Computed values

Al5Sb4As in R-3m | DFT-LDA | theoretical electronic band gap 0.00 eV
Li$_2$MnCl$_4$ in #121, (001) in-plane biaxial strain of +1.6% | PBEsol+DMFT | theoretical electronic band gap 5.83 eV
Pb2YSbO6 in Fm-3m, on the lattice of Ba2YSbO6 | HSE06 hybrid DFT | theoretical electronic band gap 3.62 eV
TiMnCoSn in #216 | DFT-LDA | theoretical electronic band gap 0.00 eV
LaSc3As4S4 in Pm | r2SCAN meta-GGA | theoretical electronic band gap 0.18 eV
SnWS$_2$Se$_2$ in #12 | PBEsol+SOC | theoretical electronic band gap 0.00 eV
AsSeBr in P63mc | GW (G0W0 from LDA) | theoretical electronic band gap 1.53 eV
Ta$_{11}$Mo in #65 | r2SCAN meta-GGA | theoretical electronic band gap 0.00 eV
AgPd$_4$Sn in #216, in the AgCu$_4$Sn lattice | r2SCAN meta-GGA | theoretical electronic band gap 0.00 eV
BaMgPF in #129 | DD-PBE0 | theoretical electronic band gap 2.74 eV
Rb$_2$PbCd$_2$Se$_4$ in #12 | TASK | theoretical electronic band gap 2.61 eV
Sr$_2$Ti$_2$O$_5$ in #123 | HSE12s | theoretical electronic band gap 0.00 eV
InCu3Se2 in C2/m | N12 | theoretical electronic band gap 0.18 eV
β-TaNO in P21/c, at 20 GPa | HSE06 hybrid DFT | theoretical electronic band gap 3.09 eV; vs measured: TaNO (P21/c) at ambient pressure: band gap 2.4 eV (powder, metal-loaded photocatalyst)
NbSn$_2$ in #70, (001) in-plane biaxial strain of +1.6% | DFT (PBEsol) | theoretical electronic band gap 0.00 eV; vs measured: unstrained NbSn2 (Fddd): band gap 0 eV (a metal, no gap)
Ta$_2$O$_5$ (tantalum(V) oxide) in #12 | WC | theoretical electronic band gap 3.15 eV; vs measured: Ta2O5 (phase not stated): band gap 4.0 eV (approximate)
Li$_2$Al in #63, in the Ti$_2$Al lattice | r2SCAN meta-GGA | theoretical electronic band gap 0.00 eV
C$_{18}$H$_4$Cl$_4$N$_4$S$_4$ in #2, pressure: 0.5 GPa | HSE06+D3 | theoretical electronic band gap 1.92 eV
Fe$_2$Co$_2$Sn in #166 | HSE03 | theoretical electronic band gap 0.00 eV
Zn$_7$HgSe$_7$Te in #156, under uniaxial strain of +2% in the [0001] direction, other dimensions fixed | AM05 | theoretical electronic band gap 0.15 eV
Ag$_3$P$_{11}$ in #8, pressure: 1.5 GPa | DFT (PBEsol) | theoretical electronic band gap 0.61 eV
Sr$_2$CoOsO$_6$ in #87 | DFT (PBEsol) | theoretical electronic band gap 0.00 eV
LiBi$_4$Ta$_3$O$_{14}$ in #15 | CAM-B3LYP | theoretical electronic band gap 7.33 eV; vs measured: band gap 3.5 eV (UV-visible spectra)
Pt$_2$MoS$_6$ in #12 | r2SCAN+rVV10 | theoretical electronic band gap 0.00 eV
TiSn3S7Se in R3m, -2% uniaxial strain along [0001] | HSE06 hybrid DFT | theoretical electronic band gap 1.23 eV
Cu2MgCl4 in Aem2 | HSE06 hybrid DFT | theoretical electronic band gap 2.91 eV
Na3Mn2BiO6 in C2 | rMS-RPBEl | theoretical electronic band gap 1.38 eV
Zr8Fe3Pt in C222, +3.6% shear strain between [001] and [010] | OFR2 | theoretical electronic band gap 0.00 eV
K2Sn2O5 in C2/m | mBJ | theoretical electronic band gap 3.06 eV
A15 V$_3$Pd, [110]–[001] shear strain: +1.2% | DFT (PBEsol) | theoretical electronic band gap 0.00 eV; vs measured: unstrained V3Pd (A15, Pm-3n): band gap 0 eV (a metal, no gap)
LaZn$_4$Ga$_2$ in #65, pressure: 10 GPa | HSE06 hybrid DFT | theoretical electronic band gap 0.00 eV
SrAu$_2$GeS$_2$Se$_2$ in #18, P21212 configuration, 46% heteroatomic pairs | HSE06 hybrid DFT (remark: doubtful: the cells may differ in a second way, such as a distortion that only some of them made, so their differences needn't come from the stated change) | theoretical electronic band gap 2.45 eV